DFT results

At the PBE+D3(BJ) level, TiSSe in P-6m2 shows a ρ$_{calc}$ of 4.495 g/cm^3, a mean nearest-neighbour distance of 2.480 Å, a lattice parameter a of 3.384 Å, a cell length c of 23.68 Å and a mean Ti-site bond distance (CN = 6) of 2.494 Å.
At the PBEsol level, SnSiO$_{4}$ in C2/m (-2% biaxial strain in the (100) plane) shows a maximum distance from Sn to its first-shell neighbors of 1.937 Å and a strain component in the direction normal to (100) of 1.316 %.
At the PET-OMAD-S+D3(BJ) (machine-learned potential) level, Sn$_{3}$ZrS$_{4}$Se$_{4}$ in P-3m1 shows a lowest zone-centre optic mode frequency (negative when imaginary) of 23.45 cm⁻¹.
Experimentally, unstrained SiO2 (P3121) has a volume of 12.56 Å³/atom (diffraction). According to Vashishta (force field), SiO$_{2}$ in P6$_{3}$22 (-1.2% biaxial strain in the (10-10) plane) has a volume per atom of 14.9 Å^3/atom.
In experiments on unstrained HfO2 (P21/c), the highest zone-centre phonon is 773 cm⁻¹ (Raman scattering). At the LDA level, rutile HfO$_{2}$ (+3% biaxial strain in the (001) plane) (remark: without LO-TO splitting) shows a highest Γ-point phonon frequency of 760 cm⁻¹.
According to r2SCAN+D3(BJ), H$_{4}$ScNF$_{4}$ in I4/mcm (at 2 GPa) has an effective mass of electrons of 0.58 mₑ.
According to HSE06@PBE, TaNbO$_{5}$ in Pmn2$_{1}$ (+3% uniaxial strain along [001], other dimensions held) has a theoretical lowest direct bandgap of 4.622 eV.
According to PBEsol+U, Sr$_{2}$ZrPbO$_{6}$ in Amm2 has an effective mass of electrons of 0.26 mₑ.
According to revTPSS, ScNiO$_{3}$ in R3 (remark: doubtful: the cells may be in different spin or electronic states, so their differences needn't come from the stated change) has a maximum atom-resolved spin moment of 1.051 μ_B.
In the lab, Al0.5Ga0.5Sb (alloy, F-43m) shows a Knoop hardness of 335 kgf/mm² (polycrystal). At the PBEsol level, GaAlSb$_{2}$ in P3m1 shows an elastic constant C$_{33}$ of 112.3 GPa, an elastic constant C$_{44}$ of 23.22 GPa, a ν$_{H}$ of 0.266, a Vickers hardness predicted by an empirical model of 4.422 GPa, a polycrystalline longitudinal elastic wave velocity v$_{l}$ of 4.337 km/s and a shear sound speed (polycrystalline) of 2.450 km/s.
At the r2SCAN level, PbSrSn$_{2}$Se$_{6}$ in Imm2 shows a ρ$_{calc}$ of 5.881 g/cm^3, a mean nearest-neighbour distance of 2.779 Å, a lattice parameter a of 7.332 Å, a unit-cell parameter b of 10.39 Å, a cell length c of 7.461 Å and a mean Pb-site bond distance (CN = 5) of 3.069 Å.
According to PBEsol, Ag$_{2}$GaAlO$_{4}$ in C2/m (at 15 GPa) has an effective mass of electrons of 0.28 mₑ.